Se (selenium) (space group R-3m, rhombohedral), under 2 GPa by DFT-LDA → average volume per atom 21.8 Å³ per atom; vs observed: Se (P21/c) at ambient pressure: volume = 29.81 Å³/atom (299 K, diffraction)
Sc4RuPd2Zn (space group R-3m, rhombohedral) by HSE06 hybrid DFT → average volume per atom 17.7 Å³ per atom
TaNb2Ni2Al7 (space group Cm, monoclinic), uniaxially strained by +1.5% along [010] by r2SCAN meta-GGA → average volume per atom 15.1 Å³ per atom
CoCu (space group C2, monoclinic) by SevenNet-0 (machine-learned potential) → average volume per atom 11.4 Å³ per atom
In2AlSb3 (space group I4/mmm, tetragonal), uniaxially strained by +3% along [110] by MACE-MPA-0 (machine-learned potential) → average volume per atom 27.7 Å³ per atom
Rn (space group Im-3m, cubic), under 1.5 GPa by LDA+SOC → average volume per atom 48.4 Å³ per atom
SnBi2ZrO6 (space group R3, rhombohedral) by MACE-MPA-0 (machine-learned potential) → average volume per atom 16.4 Å³ per atom
C13H10N4O5 (space group C2, monoclinic), +1.5% equibiaxial strain in (010) by PET-MAD-S 1.6+D3(BJ) (machine-learned potential) → average volume per atom 9.8 Å³ per atom; vs observed: unstrained C13H10N4O5 (C2): volume = 9.89 Å³/atom (120 K, diffraction)
K2BrI (space group P4/mmm, tetragonal) by HSE06 hybrid DFT → average volume per atom 41.7 Å³ per atom
Sc2VSi2 (space group C2/m, monoclinic) by DFT (PBE) → average volume per atom 17.7 Å³ per atom
TiBr2Cl (space group Amm2, orthorhombic), +1% equibiaxial strain in (100) by rev-vdW-DF2 → average volume per atom 27.4 Å³ per atom
MnRhNiZn (space group Pmmm, orthorhombic) by DFT (PBEsol) → average volume per atom 12.5 Å³ per atom
YCrNi4 (space group F-43m, cubic) by DFT (PBEsol) → average volume per atom 13.3 Å³ per atom
K2AgCl (space group Cmcm) by SevenNet-0 (machine-learned potential) (remark: doubtful: it relaxed to a cell whose proportions differ from the given one's by over 8%) → average volume per atom 37.7 Å³ per atom
VWCN (space group P3m1, trigonal) by r2SCAN meta-GGA → average volume per atom 9.7 Å³ per atom
Ga4Al3P2As5 (space group R3m, rhombohedral) by GFN1-xTB (tight binding) → average volume per atom 22.7 Å³ per atom